With PBE, we obtain for NbW$_{6}$ [Fmmm, no. 69] (uniaxial [001] strain of +0.5%) a density of states within about 0.2 eV of the Fermi level of 0.413 states/eV per atom, an energy relative to the unstrained cell of 0.428 meV/atom and a uniaxial stress, positive in tension of 1.708 GPa.
Calculations on LiAg$_{2}$Ge [Fm$\bar{3}$m, no. 225] with LDA (VWN) yield a density of states within about 0.2 eV of the Fermi level of 0.245 states/eV per atom and a mean Fermi velocity of 10.14 10⁵ m/s.
Calculations on YInGa2O6 [P-3m1] with r2SCAN yield a calculated band gap of 2.56 eV.
With EAM (force field), we obtain for Ni$_{2}$Cu$_{5}$ [C2/m, no. 12] ((001) plane strained biaxially by +2.4%) an energy relative to the unstrained cell of 7.070 meV/atom and a mean in-plane stress, positive in tension of 3.711 GPa.
Calculations on SrBi2Ta2O9 [I4/mmm] (-3% biaxial strain in the (001) plane) with r2SCAN yield a strain normal to the (001) plane of 3.273 %.
When Sc3InN (Pm-3m) is measured, the volume is 17.60 Å³/atom (diffraction). Calculations on antiperovskite Sc$_{3}$InN [Pm$\bar{3}$m, no. 221] with PET-OMat-S (machine-learned potential) yield a volume of 17.9 Å³/atom.
With PBE+D3(BJ), we obtain for SnPtS4 [P2/m] an electron effective mass of 0.54 m_e.
Experimentally, unstrained TaN (P-6m2) has a volume of 10.78 Å³/atom (diffraction). Calculations on WC-type TaN (uniaxial [1$\bar{1}$00] strain of +2.4%) with vdW-DF yield a volume of 11.4 Å³/atom.
With TPSS, we obtain for IrInP [F$\bar{4}$3m, no. 216] a formation energy of 0.09 eV/atom.
Calculations on CsKFe$_{4}$As$_{4}$ [Cmmm, no. 65] (uniaxial [100] strain of -2.25%) with RPBE yield a density of states within about 0.2 eV of the Fermi level of 0.752 states/eV per atom, a spin polarisation near the Fermi level of -61.17 % and a largest spin moment on one atom of 1.013 μB.
With PBEsol, we obtain for VSi4C5 [Imm2] a magnetic moment of 0.10 μB/atom.
With LDA, we obtain for Pd$_{3}$Cu$_{3}$Ge$_{2}$ [R$\bar{3}$m, no. 166] (under 4 GPa) a density of states within about 0.2 eV of the Fermi level of 0.408 states/eV per atom.